Computed values

With DFT (PBEsol), we obtain for Nb2MoRu4Ag (P4/mmm, tetragonal) a density of states within about 0.2 eV of the Fermi level of 0.803 states/eV per atom, a shear modulus (Hill average) of 66.06 GPa, a Young's modulus (Hill average) of 182.1 GPa, an elastic constant C11 of 350.8 GPa, an elastic constant C12 of 156.2 GPa and an elastic constant C13 of 237.2 GPa. With DFT (PBEsol), we obtain for HfPd5 (Cmmm, orthorhombic) a density of states within about 0.2 eV of the Fermi level of 0.435 states/eV per atom. With DFT-LDA, we obtain for Ti3VC2P2 (P3m1, trigonal) a density of states within about 0.2 eV of the Fermi level of 0.522 states/eV per atom. With DFT-LDA, we obtain for YRh2NiB (P4/mmm, tetragonal) (+1% uniaxial deformation along [100]) a density of states within about 0.2 eV of the Fermi level of 0.068 states/eV per atom. With DFT-LDA, we obtain for TaW2Ru (F-43m, cubic) a density of states within about 0.2 eV of the Fermi level of 0.720 states/eV per atom and a mean Fermi velocity of 4.307 10⁵ m/s. With HSE03+SOC, we obtain for Ti2Nb (I4/mmm, tetragonal) a density of states within about 0.2 eV of the Fermi level of 1.388 states/eV per atom and a mean Fermi velocity of 3.187 10⁵ m/s. Calculations on Ni7Ge (Fm-3m, cubic) (+3.6% biaxial strain parallel to (001)) with hybrid DFT (HSE06) yield a density of states within about 0.2 eV of the Fermi level of 0.261 states/eV per atom, a spin polarisation near the Fermi level of -13.59 % and a largest spin moment on one atom of 1.040 μB. With DFT-LDA, we obtain for LaPtSb (I4_1md, tetragonal) a density of states within about 0.2 eV of the Fermi level of 0.567 states/eV per atom. Calculations on ordered Mg0.5Hg0.5S (I4_1/amd, tetragonal) with MS2 yield a density of states within about 0.2 eV of the Fermi level of 0.143 states/eV per atom. Calculations on alpha-Al (+2.25% shear, axes [001] and [110]) with DFT (r2SCAN) yield a density of states within about 0.2 eV of the Fermi level of 0.349 states/eV per atom, a mean Fermi velocity of 15.37 10⁵ m/s, a Drude plasma energy (mean over directions) of 12.35 eV, a resistivity times mean free path, ρλ (mean over directions) of 5.401 10⁻¹⁶ Ω m², an energy relative to the unstrained cell of 1.317 meV/atom and a shear stress of 1.249 GPa. In experiments on unstrained Al (Fm-3m), the plasma energy is 15.1 eV (Drude plasma energy) and the product of resistivity and mean free path is 7.6 10⁻¹⁶ Ω m² (single crystal, by Fuchs' model, residual resistivity against thickness). Calculations on Ti3C2 (P-3m1, trigonal) (lattice parameters set to Zr3C2 values) with DFT-LDA (remark: doubtful: a control may not isolate what it is meant to, or may not be quite as described) yield a density of states within about 0.2 eV of the Fermi level of 0.657 states/eV per atom. Calculations on Hf8CN (Fm-3m, cubic) with OFR2 yield a density of states within about 0.2 eV of the Fermi level of 1.069 states/eV per atom. Calculations on CaZr2Ir2 (I4/mmm, tetragonal) with r2SCAN+rVV10 yield a density of states within about 0.2 eV of the Fermi level of 0.695 states/eV per atom. Calculations on VMn2Si (Fm-3m, cubic) (at 7.5 GPa) with r2SCAN+rVV10 yield a density of states within about 0.2 eV of the Fermi level of 0.741 states/eV per atom and a mean Fermi velocity of 2.694 10⁵ m/s. With hybrid DFT (HSE06), we obtain for HfNb2 (P-62m, hexagonal) a density of states within about 0.2 eV of the Fermi level of 1.097 states/eV per atom. With DFT (r2SCAN), we obtain for RhCu2Al (P4mm) a density of states within about 0.2 eV of the Fermi level of 0.368 states/eV per atom, a mean Fermi velocity of 5.137 10⁵ m/s, a Drude plasma energy (mean over directions) of 5.123 eV, a Drude plasma energy (in the basal plane) of 5.622 eV, a Drude plasma energy (along c) of 3.939 eV and a resistivity times mean free path, ρλ (mean over directions) of 12.77 10⁻¹⁶ Ω m². With hybrid DFT (HSE06), we obtain for V2WRh (P4/mmm, tetragonal) a density of states within about 0.2 eV of the Fermi level of 0.832 states/eV per atom. With HISS, we obtain for NbPd2Al (P4/mmm) (at 6 GPa) a density of states within about 0.2 eV of the Fermi level of 0.430 states/eV per atom and a mean Fermi velocity of 6.142 10⁵ m/s. With WC, we obtain for ScGe (Cmcm, orthorhombic) (+1.6% biaxial strain parallel to (001)) a density of states within about 0.2 eV of the Fermi level of 0.515 states/eV per atom and a mean Fermi velocity of 4.366 10⁵ m/s. With r2SCAN+rVV10, we obtain for Sc3Pd2Cu (P4/mmm, tetragonal) a density of states within about 0.2 eV of the Fermi level of 0.615 states/eV per atom. Calculations on Y2SiS (I41/amd) with DFT-LDA yield a density of states within about 0.2 eV of the Fermi level of 0.258 states/eV per atom. With WC, we obtain for PdAu2Zn (I-4m2) (on the lattice of NiAu2Zn) a density of states within about 0.2 eV of the Fermi level of 0.245 states/eV per atom and a mean Fermi velocity of 10.85 10⁵ m/s. With vdW-DF2, we obtain for Sn3Si6C (Imm2, orthorhombic) a density of states within about 0.2 eV of the Fermi level of 0.143 states/eV per atom. Calculations on CaY3Pt4Zn2 (C2, monoclinic) with hybrid DFT (HSE06) yield a density of states within about 0.2 eV of the Fermi level of 0.434 states/eV per atom. Calculations on TaVMn (Imma, orthorhombic) with HSE12 (remark: doubtful: it relaxed to a cell whose proportions differ from the given one's by over 8%) yield a density of states within about 0.2 eV of the Fermi level of 0.313 states/eV per atom. With rSCAN, we obtain for MoGe (P4/nmm, tetragonal) a density of states within about 0.2 eV of the Fermi level of 0.294 states/eV per atom and a mean Fermi velocity of 4.350 10⁵ m/s. Calculations on delta-AuSn (-0.5% uniaxial deformation along [11-20]) with hybrid DFT (HSE06) yield a density of states within about 0.2 eV of the Fermi level of 0.304 states/eV per atom and a mean Fermi velocity of 12.61 10⁵ m/s. Calculations on PtSi2 (Fm-3m, cubic) with HISS yield a density of states within about 0.2 eV of the Fermi level of 0.167 states/eV per atom and a mean Fermi velocity of 8.953 10⁵ m/s. Calculations on Ba2Ru2RhAuB4 (C222, orthorhombic) with vdW-DF3-opt2 yield a density of states within about 0.2 eV of the Fermi level of 0.208 states/eV per atom. With HISS, we obtain for NiAs-type ScTe a density of states within about 0.2 eV of the Fermi level of 0.449 states/eV per atom. With DFT (PBEsol), we obtain for Zr2Se (P4/nmm, tetragonal) a density of states within about 0.2 eV of the Fermi level of 0.727 states/eV per atom, a Drude plasma energy (mean over directions) of 3.426 eV, a Drude plasma energy (in the basal plane) of 3.802 eV, a Drude plasma energy (along c) of 2.513 eV, a resistivity times mean free path, ρλ (mean over directions) of 16.03 10⁻¹⁶ Ω m² and a resistivity times mean free path, ρλ (in the basal plane) of 13.64 10⁻¹⁶ Ω m². Calculations on ZrNbMo2Ge2 (P4mm, tetragonal) with TM yield a density of states within about 0.2 eV of the Fermi level of 0.653 states/eV per atom.